Benchmark for K2Hg3Sn2S8 (Aea2)

Density: measured: 4.816 g/cm³ (α, orthorhombic, X-ray density) | calculated: r2SCAN+rVV10 4.8 g/cm³
Volume: measured: 27.20 Å³/atom (293 K, diffraction) | calculated: PBEsol 27.34 Å³/atom; RPBE 33.38 Å³/atom; r2SCAN 28.29 Å³/atom; HSE06 29.14 Å³/atom; PBE0 29.06 Å³/atom; vdW-DF2 30.58 Å³/atom; r2SCAN0 28.08 Å³/atom; PBE 29.97 Å³/atom; rVV10 27.93 Å³/atom; r2SCAN+D4 27.5 Å³/atom; SCAN 28.07 Å³/atom; r2SCAN+D3 27.16 Å³/atom; LDA 25.58 Å³/atom; r2SCANh 28.21 Å³/atom
Band gap: measured: 2.4 eV (α, orthorhombic); 2.39 eV (α, orthorhombic) | calculated: r2SCAN 1.70 eV; PBE0 3.09 eV; rev-vdW-DF2 1.11 eV; optB88-vdW 1.08 eV; G₀W₀@HSE06, on the r2SCAN+rVV10 structure 2.72 eV; TASK, on the r2SCAN+rVV10 structure 2.24 eV; mTASK, on the r2SCAN+rVV10 structure 2.41 eV; HSE06 2.42 eV; AM05 1.53 eV; B3LYP 2.70 eV; r2SCAN+rVV10 1.55 eV; LDA 1.07 eV; SCAN 1.66 eV; RPBE 1.68 eV